Simulation summary

tetragonal MgGa6Al (P4/mmm) by DFT (PBEsol) -> formation energy -0.03 eV atom⁻¹
MgAgAs-type ErNiSb by DFT (PBEsol) -> Θ_D (elastic) 286.8 K
YNi2Ga (P63/mmc) by AM05 (remark: doubtful: it includes the strain energy of another functional's geometry) -> formation energy -0.53 eV atom⁻¹
trigonal Ta3W2CN4 (P3m1), fixed Ta3Zr2CN4 cell by DFT (PBEsol) -> electronic DOS in a window of about ±0.2 eV centered on the Fermi energy 0.230 states/eV per atom, Voigt–Reuss–Hill shear modulus 191.5 GPa, E_VRH 463.2 GPa, elastic tensor component C11 515.3 GPa, elastic tensor component C12 126.8 GPa, elastic tensor component C13 110.4 GPa
tetragonal Mg3NbIr4 (I4/mmm) by PET-OMat-S (machine-learned potential) -> transverse elastic wave velocity in the polycrystal 2.584 km s⁻¹, Θ_D (elastic) 344.4 K
hexagonal SiP (P6_3mc) by rev-vdW-DF2 -> formation energy 0.05 eV atom⁻¹; vs lab value: SiP (Cmc21): formation enthalpy = -61.9 kJ/mol (298 K)
tetragonal Rh3Cu2Ag2 (I4mm) by r2SCAN meta-GGA -> electronic DOS in a window of about ±0.4 eV centered on the Fermi energy 0.847 states/eV per atom, spin polarisation of the electronic states near the Fermi level -16.66 %, largest local magnetic moment (spin contribution) 0.646 Bohr magnetons, total-energy difference E − E(ordered Cmcm) -22.98 meV/atom
tetragonal Co3Pt5 (P4/mmm) by DFT (PBEsol) (remark: doubtful) -> cell length c 14.89 Å
hexagonal TaB2, fixed MoB2 cell by DFT-LDA -> electronic DOS in a window of about ±0.2 eV centered on the Fermi energy 0.299 states/eV per atom, Fermi-surface average of v_F 9.641 10⁵ m/s
trigonal Al7InN8 (P-3m1) by r2SCAN meta-GGA -> photon energy at which the absorption coefficient reaches 10 μm⁻¹ 5.685 eV, R(589 nm) 15.80 %, index of refraction n for 589 nm light 2.320, imaginary part of the refractive index at 589 nm 0.000, index of refraction n for 193 nm light 3.210, imaginary part of the refractive index at 193 nm 0.415
Co5Ru2 (C2/m) by DFT (PBEsol) -> V/N 11.0 Å3/atom
tetragonal FeSnAl (I4mm), fixed FeGaAl cell by DFT-LDA -> electronic DOS in a window of about ±0.2 eV centered on the Fermi energy 0.556 states/eV per atom, Fermi-surface average of v_F 2.624 10⁵ m/s, spin polarisation of the electronic states near the Fermi level -47.12 %, largest local magnetic moment (spin contribution) 0.517 Bohr magnetons
orthorhombic Cs3RbPd2H4 (Amm2) by PET-MAD-S 1.6+D3(BJ) (machine-learned potential) -> B_0 16 GPa
tetragonal U2Cu2In (P4/mbm) by HSE06 hybrid DFT (remark: not the ground state; doubtful: it includes the strain energy of another functional's geometry) -> formation energy 0.01 eV atom⁻¹
cubic Cs2NaCrF6 (Fm-3m) by B1WC -> computed E_gap 4.96 eV
tetragonal Ca2In (I4/mmm) by BEEF-vdW -> V/N 34.3 Å3/atom; vs lab value: Ca2In (Pnma): volume = 32.53 Å³/atom (diffraction)
monoclinic Pb2SnSTeSe (Cm) by rVV10 (remark: doubtful: it includes the strain energy of another functional's geometry) -> formation energy -0.47 eV atom⁻¹
orthorhombic TiRuNi3Al3 (Amm2), under uniaxial strain of -0.8% in the [100] direction by SevenNet-l3i5 (machine-learned potential) -> E_strained − E_unstrained 0.343 meV/atom, stress along the uniaxial loading direction (positive for tension) -0.987 GPa
rhombohedral Ag2MnSeO6 (R3), fixed Ag2MnTeO6 cell by HSE06 hybrid DFT -> magnetic moment 0.30 Bohr magnetons per atom
monoclinic Al6AsP5 (Cm) by HSE06@PBE -> computed E_gap 2.23 eV
LaCoO3 (Imma) by r2SCAN meta-GGA -> calculated density 7.174 g/cc, avg. NN distance r_NN 2.036 Å, cell parameter a 5.370 Å, lattice parameter b 7.741 Å, cell length c 5.476 Å, mean distance between the cobalt site and the 6 closest atoms 1.945 Å; vs lab value: LaCoO3 (R-3c): density = 7280 kg/m³ (298 K, theoretical density from lattice constants)
rhombohedral Zr2IrCo (R-3m) by BEEF-vdW -> electronic DOS in a window of about ±0.4 eV centered on the Fermi energy 0.716 states/eV per atom, largest local magnetic moment (spin contribution) 1.211 Bohr magnetons
SnIrF6 (R-3), on the lattice of PbIrF6 by DFT (PBEsol) -> electronic DOS in a window of about ±0.2 eV centered on the Fermi energy 0.866 states/eV per atom, spin polarisation of the electronic states near the Fermi level -55.06 %, largest local magnetic moment (spin contribution) 0.516 Bohr magnetons
Mg4Pt2PdAg (R-3m) by DFT-LDA -> formation energy -0.70 eV atom⁻¹
orthorhombic Zr2PdSi2 (Immm), 6 GPa by r2SCAN meta-GGA -> electronic DOS in a window of about ±0.2 eV centered on the Fermi energy 0.548 states/eV per atom
monoclinic InAl7P2As6 (Pm) by GFN1-xTB (tight binding) -> V/N 22.1 Å3/atom
Ru4Ni (Immm) by DFT (PBEsol) -> electronic DOS in a window of about ±0.2 eV centered on the Fermi energy 0.970 states/eV per atom
tetragonal Nb6CoRh (P-4m2) by MACE-MPA-0 (machine-learned potential) -> softest optical mode frequency at q = 0 (negative if unstable) 72.07 cm^-1
monoclinic C7H5IO2 (P2_1) by r²SCAN+D3(BJ) (remark: doubtful) -> cell parameter a 4.078 Å, shortest H–X distance (X in the first shell) 1.000 Å
Ga6TeSe2S3 (P3m1), +0.5% uniaxial strain along [1-100] by HSE06+D3 -> V/N 24.5 Å3/atom
rhombohedral LuBiC3N6 (R3), -1% equibiaxial strain in (0001) by r²SCANh -> computed smallest direct gap 3.964 eV
orthorhombic RbKS (Pnma) by DFT-LDA -> V/N 29.7 Å3/atom